Calculated properties

optB88-vdW predicts that ZnGeO₃ ilmenite has a calculated largest gap near EF of 2.516 eV and a calculated ε(lowest unoccupied) − ε(highest occupied) of 2.516 eV.
r²SCAN predicts that CsKSiH₆ (F4̄3m, #216) has a calculated largest gap near EF of 2.647 eV and a calculated ε(lowest unoccupied) − ε(highest occupied) of 2.647 eV.
HISS predicts that a neutral vacant S site (Vac_{S}) (site 5 of 5) in a sheet of WMo₂S₅Te (periodic cell with 27 atoms) has a calculated largest gap near EF of 1.558 eV and a calculated ε(lowest unoccupied) − ε(highest occupied) of 1.558 eV.
r²SCAN gives CaTa₂O₆ (C2/m, #12) a calculated largest gap near EF of 4.756 eV and a calculated ε(lowest unoccupied) − ε(highest occupied) of 4.756 eV. In the lab, CaTa2O6 (phase not stated) shows a band gap of 4.0 eV.
GW (G₀W₀@HSE06) gives neutral interstitial F (Fᵢ) in TlFeF₆ (R3̄, #148) (periodic cell with 32 atoms) (remark: doubtful) a calculated largest gap near EF of 3.997 eV.
r²SCAN gives a substitutional Br impurity at the S site (Br_{S}) (site 3 of 4) in TiSn₃S₈ (P3̄m1, #164) (1/24 substitution) (remark: doubtful: the moment doesn't fit the electron count, so bands are partly filled on this k-mesh) a calculated largest gap near EF of 0.385 eV and a calculated ε(lowest unoccupied) − ε(highest occupied) of 0.000 eV.
DD-r²SCANH gives a substitutional vanadium impurity at the Sc site (site 1 of 2) in Sc₂S₃ (Fddd, #70) (1/16 substitution) a calculated largest gap near EF of 1.977 eV, a calculated ε(lowest unoccupied) − ε(highest occupied) of 1.977 eV, a total spin moment per cell of 2 Bohr magnetons and a maximum local spin moment of 1.838 Bohr magnetons. As measured, undoped Sc2S3 (Fddd) has a band gap of 2.8 eV.
HSE gives a neutral vacant F site (Vac_{F}) in Cs₃H₂F (P3̄m1, #164) (periodic cell with 24 atoms) a calculated largest gap near EF of 2.481 eV, a calculated ε(lowest unoccupied) − ε(highest occupied) of 0.653 eV, a total spin moment per cell of 1 Bohr magnetons and a maximum local spin moment of 0.018 Bohr magnetons.
LDA predicts that CaBi₂ZrO₆ (R3, #146) has a calculated largest gap near EF of 3.228 eV and a calculated ε(lowest unoccupied) − ε(highest occupied) of 3.228 eV.
HSE06+D3(BJ) gives a neutral vacant Ga site (Vac_{Ga}) (next to 1 In and 3 Te) in InGa₂TeSe₂ (P3m1, #156) (periodic cell with 48 atoms) a calculated largest gap near EF of 0.895 eV and a calculated ε(lowest unoccupied) − ε(highest occupied) of 0.000 eV.
HSE predicts that neutral O at an interstitial site (Oᵢ) in YInSe₂ (R3m, #160) (periodic cell with 28 atoms) has a calculated largest gap near EF of 1.430 eV and a calculated ε(lowest unoccupied) − ε(highest occupied) of 1.430 eV.
vdW-DF-C09 predicts that Ca₂Ti₃O₈ (C2/m, #12) has a calculated largest gap near EF of 2.832 eV and a calculated ε(lowest unoccupied) − ε(highest occupied) of 2.832 eV.
DD-RSH-CAM gives a substitutional Cr impurity at the vanadium site (Cr_{V}) in BaVS₂O₈ (R3̄, #148) (1/4 substitution) (remark: doubtful) a calculated largest gap near EF of 7.428 eV.
DD-RSH-CAM predicts that wurtzite-stannite MgCu₂SiS₄ has a calculated largest gap near EF of 3.770 eV and a calculated ε(lowest unoccupied) − ε(highest occupied) of 3.770 eV. In experiments on MgCu2SiS4 (Pmn21), the optical gap is 3.2 eV (at an unstated temperature, by diffuse reflectance).
HSE gives Ga₃AlSiO₈ (Cm, #8) a calculated largest gap near EF of 4.972 eV and a calculated ε(lowest unoccupied) − ε(highest occupied) of 4.972 eV.
r²SCAN predicts that Hf2TiGeO8 (P2) has a calculated largest gap near EF of 3.496 eV and a calculated ε(lowest unoccupied) − ε(highest occupied) of 3.496 eV.
HSE predicts that MgZn5SSe5 (Pm) has a calculated largest gap near EF of 2.554 eV and a calculated ε(lowest unoccupied) − ε(highest occupied) of 2.554 eV.
r²SCANh gives a neutral Sb antisite on the P site (Sb_{P}) (site 2 of 7) in ordered InP₀.₈₇₅Sb₀.₁₂₅ (R3m, #160) (periodic cell with 48 atoms) (remark: doubtful: the cell isn't fully relaxed) a calculated largest gap near EF of 0.267 eV and a calculated ε(lowest unoccupied) − ε(highest occupied) of 0.267 eV.
mBEEF predicts that rhombohedral As₂Te₃ has a calculated largest gap near EF of 0.292 eV and a calculated ε(lowest unoccupied) − ε(highest occupied) of 0.292 eV. In the lab, As2Te3 (amorphous) shows an optical gap of 0.83 eV (300 K, liquid quenched).
sX-LDA predicts that Ag2CuAsS4 (I-4) has a calculated largest gap near EF of 1.355 eV and a calculated ε(lowest unoccupied) − ε(highest occupied) of 1.355 eV.
ωB97X gives a substitutional Se impurity at the S site (Se_{S}) in PdS (P4₂/mmc, #131) (2.78% Se doping) (remark: doubtful) a calculated largest gap near EF of 5.036 eV and a calculated ε(lowest unoccupied) − ε(highest occupied) of 5.036 eV. As measured, undoped PdS (P42/m) has a band gap of 1.6 eV.
mTASK predicts that a substitutional Sr impurity at the Mg site (Sr_{Mg}) (4-fold site) in Mg₃BN₃ (P4/mmm, #123) (1/12 substitution) has a calculated largest gap near EF of 0.850 eV and a calculated ε(lowest unoccupied) − ε(highest occupied) of 0.850 eV.
vdW-DF-cx predicts that a neutral vacant F site (Va_{F}) in cubic perovskite KVF₃ (periodic cell with 40 atoms) (remark: not the ground state) has a calculated largest gap near EF of 0.303 eV and a calculated ε(lowest unoccupied) − ε(highest occupied) of 0.303 eV.
optB88-vdW predicts that Ga3Al2BAs6 (P3m1) has a calculated largest gap near EF of 0.219 eV and a calculated ε(lowest unoccupied) − ε(highest occupied) of 0.219 eV.
CAM-B3LYP predicts that a neutral As antisite on the Bi site (As_{Bi}) (3-fold site) in Bi₄As₂S₃ (P3̄m1, #164) (periodic cell with 36 atoms) (remark: doubtful: the k-mesh, or the interpolation on it, may be too coarse) has a calculated largest gap near EF of 2.864 eV and a calculated ε(lowest unoccupied) − ε(highest occupied) of 2.864 eV.
HSE predicts that a substitutional Ga impurity at the Ge site (Ga_{Ge}) in K₃H₂GeNO₃ (P1̄, #2) (1/4 substitution) has a calculated largest gap near EF of 2.546 eV, a calculated ε(lowest unoccupied) − ε(highest occupied) of 2.141 eV, a total spin moment per cell of 1 Bohr magnetons and a maximum local spin moment of 0.476 Bohr magnetons.
DSH gives K2NiF4-type Sr₂TiO₄ a calculated largest gap near EF of 4.878 eV and a calculated ε(lowest unoccupied) − ε(highest occupied) of 4.878 eV. When it is measured, the band gap is 3.25 eV (powder, photoelectrochemical photocurrent spectrum).
HSE predicts that a neutral vacant Hf site (Vac_{Hf}) in a sheet of Hf₂SnS₆ (periodic cell with 36 atoms) has a calculated largest gap near EF of 1.681 eV and a calculated ε(lowest unoccupied) − ε(highest occupied) of 1.681 eV.
DSH predicts that a substitutional Se impurity at the Ti site (Se_{Ti}) in LiNbO3-type ZnTiO₃ (R3c, #161) (1/8 substitution) has a calculated largest gap near EF of 4.678 eV and a calculated ε(lowest unoccupied) − ε(highest occupied) of 4.678 eV. In experiments on undoped ZnTiO3 (R-3), the band gap is 3.06 eV.
DD-RSH-CAM gives ZrMo₂O₈ (P3̄m1, #164) a calculated largest gap near EF of 6.206 eV and a calculated ε(lowest unoccupied) − ε(highest occupied) of 6.206 eV.
HSE predicts that Li substituting for Hg (site 2 of 3) in Hg3Zn3S4Se2 (Cm) (1 in 9) has a calculated largest gap near EF of 1.379 eV and a calculated ε(lowest unoccupied) − ε(highest occupied) of 0.000 eV.
HSE predicts that ZrFeZn₄ (F4̄3m, #216) has a calculated largest gap near EF of 0.392 eV and a calculated ε(lowest unoccupied) − ε(highest occupied) of 0.392 eV.